SCAN gives a (100)-oriented surface of tetragonal rubidium lithium selenide (RbLiSe) (space group P4/nmm, tetragonal) (6.8 Å slab) a VBM depth below vacuum of 4.2 eV.
HSE12+SOC predicts that a sheet of SbSeCl (space group R-3m) (3 layers) (remark: doubtful) has a VBM depth below vacuum of 6.9 eV.
r²SCAN+D3(BJ) gives a two-dimensional structure of monoclinic lithium yttrium iodide (LiYI4) (space group P2/m, monoclinic) (2 layers thick) a VBM depth below vacuum of 6.6 eV.
r²SCAN+rVV10 predicts that Sn at the Sc position (Sn_Sc) in a sheet of ScPS4 (1 out of 6) has a VBM depth below vacuum of 5.8 eV.
DFT (r2SCAN) predicts that a (11-20)-oriented surface of trigonal In2Ga2PSb3 (space group P3m1, trigonal) (4.3 Å slab) has a VBM depth below vacuum of 5.4 eV.
r²SCAN+D3(BJ)-ATM predicts that a two-dimensional structure of triclinic NbSe2Cl2 (space group P-1, triclinic) (1-layer) has a VBM depth below vacuum of 5.5 eV.
DFT (r2SCAN) predicts that a neutral vacancy on the Se sublattice (V_Se) (next to 2 Sn and 1 Ti) in a sheet of TiSnS3Se (simulation box of 36 atoms) (remark: doubtful) has a VBM depth below vacuum of 5.7 eV.
SOGGA gives a slab model of the (110) surface of rubidium potassium fluoride (RbK4F5) (parent-cubic {321} orientation, thickness of about 11 Å, with replacement of the outermost potassium by sodium) a VBM depth below vacuum of 5.7 eV.
HISS predicts that a slab model of the (100) surface of indium phosphide (InP) (thickness ≈ 14 Å, N substituted for the outermost P) has a VBM depth below vacuum of 5.4 eV.
DFT (PBEsol) gives the (010) surface of GeSe (space group Imm2) (15.8 Å film) a VBM depth below vacuum of 5.0 eV. Measurements on GeSe (orthorhombic layered, Pnma) find an ionisation energy of 5.48 eV (XPS).
rVV10 gives a two-dimensional structure of pyrophyllite dehydroxylate (Al2Si4O11) (2 layers thick) a VBM depth below vacuum of 7.1 eV.
HSEsol gives the (100) surface of LiSbS (space group P21/m) (8.8 Å film) a VBM depth below vacuum of 5.0 eV.
r²SCAN+D3(BJ) gives a sheet of GaAl2Te3 (space group C2/m) (1 layer) a VBM depth below vacuum of 5.2 eV.
r²SCAN+D3(BJ) predicts that a two-dimensional structure of rhombohedral Te2As2S (space group R-3m, rhombohedral) (1-layer) has a VBM depth below vacuum of 5.0 eV.
hybrid DFT (HSE06) gives the (11-20) surface of CsZnAs (space group P-6m2) (8.4 Å film) a VBM depth below vacuum of 3.6 eV.
DFT (PBEsol) predicts that a (110)-oriented surface of cubic lithium calcium cobalt hydride (LiCaCoH6) (space group F-43m, cubic) (4.7 Å slab) has a VBM depth below vacuum of 4.7 eV.